First-principles data

At the r2SCAN+rVV10 level, CsLuCdTe3 (010) (Cmcm) shows a semi-local DFT electron affinity (EA) of 0.89 eV and an E_vac − E_VBM (semilocal DFT) of 2.70 eV.

According to r2SCAN+rVV10, the (001) surface of Sb8Te3S9 (P-1) has a semi-local DFT electron affinity (EA) of 4.06 eV and an E_vac − E_VBM (semilocal DFT) of 5.10 eV.

According to r2SCAN+rVV10, Cs3SbSe3 (100) (P213) has a semi-local DFT electron affinity (EA) of 1.47 eV and an E_vac − E_VBM (semilocal DFT) of 4.04 eV.

According to r2SCAN+rVV10, CdGaAsS (11-20) (R3m) has a semi-local DFT electron affinity (EA) of 4.29 eV and an E_vac − E_VBM (semilocal DFT) of 5.45 eV.

According to r2SCAN+rVV10, hexagonal GaN (10-10) has a semi-local DFT electron affinity (EA) of 3.56 eV and an E_vac − E_VBM (semilocal DFT) of 6.04 eV. Experimentally, it has an electron affinity of 4.06 eV ((10-10) face, scanning tunnelling spectroscopy in vacuum). Experimentally, GaN (P63mc) has an ionisation energy of 7.5 eV (p-type; sum of electron affinity and band gap).

According to DFT (r2SCAN), the (01-12) surface of Sc2In4O9 (P-3c1) has a semi-local DFT electron affinity (EA) of 3.14 eV and an E_vac − E_VBM (semilocal DFT) of 6.24 eV.

At the r2SCAN+rVV10 level, the (001) surface of Ba3Hf2O7 (I4/mmm) shows a semi-local DFT electron affinity (EA) of -0.09 eV and an E_vac − E_VBM (semilocal DFT) of 4.06 eV.

According to r2SCAN+rVV10, the (10-10) surface of ScAlCO (P63mc) has a semi-local DFT electron affinity (EA) of 2.68 eV and an E_vac − E_VBM (semilocal DFT) of 4.17 eV.

According to DFT (r2SCAN), body-centered cubic Ag3PO4 (110) (remark: the crystal distorts in a learned potential) has a semi-local DFT electron affinity (EA) of 4.94 eV and an E_vac − E_VBM (semilocal DFT) of 5.54 eV.

At the r2SCAN+rVV10 level, melilite-type Ba2CdGe2O7 (001) (remark: about 2.8 eV more on a face of like energy; a learned potential puts a cut that couldn't be used 0.10 J/m² lower) shows a semi-local DFT electron affinity (EA) of 0.28 eV and an E_vac − E_VBM (semilocal DFT) of 3.74 eV.

At the r2SCAN+rVV10 level, Hg2CdTe2Se (100) (Cmc21) shows a semi-local DFT electron affinity (EA) of 5.05 eV and an E_vac − E_VBM (semilocal DFT) of 5.18 eV.

At the r2SCAN+rVV10 level, the (010) surface of Tb(SO3)Cl (Pnma) (remark: 4f levels left out) shows a semi-local DFT electron affinity (EA) of 2.07 eV and an E_vac − E_VBM (semilocal DFT) of 7.31 eV.